Simulation summary

We ran HSE on SrZnCl4 (I41/a) and found that its electronic dielectric constant is 2.96, its RI is 1.72, its birefringence magnitude is 0.018, its electronic zero-frequency reflectivity R(0) is 0.070 and its α_el is 14.1 Å³ per formula unit.
We ran r²SCAN on double perovskite LiLa2NbO6 and found that its electronic dielectric constant is 4.59, its ionic part of the relative permittivity is 29.2, its RI is 2.14, its birefringence magnitude is 0.044, its electronic zero-frequency reflectivity R(0) is 0.132 and its α_el is 16.8 Å³ per formula unit.
When BaO3 (Aea2) is calculated with HSE, the electronic dielectric constant is 2.80, the RI is 1.67, the birefringence magnitude is 0.090, the electronic zero-frequency reflectivity R(0) is 0.064 and the α_el is 6.01 Å³ per formula unit.
When BAs (F-43m) is measured, the refractive index is 3.29 (at 657 nm, Fabry-Perot interference). When wurtzite BAs (P63mc) is calculated with r²SCAN, the electronic dielectric constant is 9.15, the ionic part of the relative permittivity is 0.06, the RI is 3.02, the birefringence magnitude is 0.102, the electronic zero-frequency reflectivity R(0) is 0.253 and the α_el is 4.77 Å³ per formula unit.
We ran HSE on TlLuTe2 (R-3m) and found that its electronic dielectric constant is 8.71, its RI is 2.95, its birefringence magnitude is 0.136, its electronic zero-frequency reflectivity R(0) is 0.244 and its α_el is 22.7 Å³ per formula unit.
When BaTe2O6 (Cmcm) is calculated with HSE, the electronic dielectric constant is 3.95, the RI is 1.99, the birefringence magnitude is 0.248, the electronic zero-frequency reflectivity R(0) is 0.109 and the α_el is 15.7 Å³ per formula unit.
When Ag2RuF6 (P42/mnm) is calculated with r2SCAN and HSE06 (remark: has imaginary modes), the electronic dielectric constant is 2.82, the RI is 1.68, the birefringence magnitude is 0.004, the electronic zero-frequency reflectivity R(0) is 0.064, the α_el is 12.7 Å³ per formula unit and the wavenumber of the highest-lying longitudinal polar phonon is 626 1/cm.
We ran HSE on Bi2ZnB2O7 (Pba2) and found that its electronic dielectric constant is 4.07, its RI is 2.02, its birefringence magnitude is 0.066, its electronic zero-frequency reflectivity R(0) is 0.114 and its α_el is 17.6 Å³ per formula unit.
We ran HSE on MgP (P42/mnm) and found that its electronic dielectric constant is 6.42, its RI is 2.53, its birefringence magnitude is 0.054, its electronic zero-frequency reflectivity R(0) is 0.188 and its α_el is 6.93 Å³ per formula unit.
When K3Sn(HF2)F6 (C2/c) is calculated with r²SCAN (remark: has imaginary modes), the electronic dielectric constant is 1.91, the RI is 1.38, the birefringence magnitude is 0.018, the electronic zero-frequency reflectivity R(0) is 0.026, the α_el is 11.6 Å³ per formula unit and the wavenumber of the highest-lying longitudinal polar phonon is 1698 1/cm.
When SmCu3Fe4O12 (Im-3) is calculated with HSE, the electronic dielectric constant is 7.69, the RI is 2.77, the birefringence magnitude is 0.000, the electronic zero-frequency reflectivity R(0) is 0.221 and the α_el is 33.2 Å³ per formula unit.
We ran HSE on LiTbO2 (Pnma) and found that its electronic dielectric constant is 3.42, its RI is 1.85, its birefringence magnitude is 0.103, its electronic zero-frequency reflectivity R(0) is 0.089 and its α_el is 5.37 Å³ per formula unit.
We ran r2SCAN and r2SCAN+rVV10 on Ba5In4Te4S7 (Imm2) and found that its electronic dielectric constant is 5.89, its ionic part of the relative permittivity is 5.86, its RI is 2.43, its birefringence magnitude is 0.205, its electronic zero-frequency reflectivity R(0) is 0.173 and its α_el is 93.5 Å³ per formula unit.
When Ag3PS4 (Pmn21) is calculated with HSE, the electronic dielectric constant is 5.83, the RI is 2.42, the birefringence magnitude is 0.050, the electronic zero-frequency reflectivity R(0) is 0.172 and the α_el is 25.3 Å³ per formula unit.
When Ca2NbVO6 (P21/c) is calculated with HSE, the electronic dielectric constant is 4.79, the RI is 2.19, the birefringence magnitude is 0.032, the electronic zero-frequency reflectivity R(0) is 0.139 and the α_el is 15.5 Å³ per formula unit.
We ran r²SCAN on Ba5Ga6O14 (Cmc21) and found that its electronic dielectric constant is 3.42, its ionic part of the relative permittivity is 6.82, its RI is 1.85, its birefringence magnitude is 0.019, its electronic zero-frequency reflectivity R(0) is 0.089 and its α_el is 43.2 Å³ per formula unit.
We ran HSE on K2P3 (Fddd) and found that its electronic dielectric constant is 4.57, its RI is 2.14, its birefringence magnitude is 0.375, its electronic zero-frequency reflectivity R(0) is 0.131 and its α_el is 18.2 Å³ per formula unit.
When InF3 (R-3c) is measured, the refractive index is 1.453 (at 589 nm). When InF3 (Pm-3m) is calculated with HSE, the electronic dielectric constant is 1.96, the RI is 1.40, the birefringence magnitude is 0.000, the electronic zero-frequency reflectivity R(0) is 0.028 and the α_el is 4.09 Å³ per formula unit.
We ran r²SCAN on Nb2MoO8 (P1) and found that its electronic dielectric constant is 4.87, its ionic part of the relative permittivity is 17.8, its RI is 2.21, its birefringence magnitude is 0.186, its electronic zero-frequency reflectivity R(0) is 0.142 and its α_el is 20.8 Å³ per formula unit.
When NdAsO4 (P21/c) is calculated with HSE, the electronic dielectric constant is 3.41, the RI is 1.85, the birefringence magnitude is 0.067, the electronic zero-frequency reflectivity R(0) is 0.089 and the α_el is 8.50 Å³ per formula unit.
We ran HSE on Zr2Se3S3 (Pm) and found that its electronic dielectric constant is 7.39, its RI is 2.72, its birefringence magnitude is 0.652, its electronic zero-frequency reflectivity R(0) is 0.213 and its α_el is 29.8 Å³ per formula unit.
We ran HSE on NiGeF4 (Pmn21) and found that its electronic dielectric constant is 2.47, its RI is 1.57, its birefringence magnitude is 0.019, its electronic zero-frequency reflectivity R(0) is 0.050 and its α_el is 7.16 Å³ per formula unit.
When Ag2BeGeSe4 (I-4) is calculated with r²SCAN, the electronic dielectric constant is 8.03, the ionic part of the relative permittivity is 2.61, the RI is 2.83, the birefringence magnitude is 0.034, the electronic zero-frequency reflectivity R(0) is 0.229 and the α_el is 30.8 Å³ per formula unit.
When Ca2NiTiO6 (R-3) is calculated with HSE, the electronic dielectric constant is 7.26, the RI is 2.69, the birefringence magnitude is 0.018, the electronic zero-frequency reflectivity R(0) is 0.210 and the α_el is 17.0 Å³ per formula unit.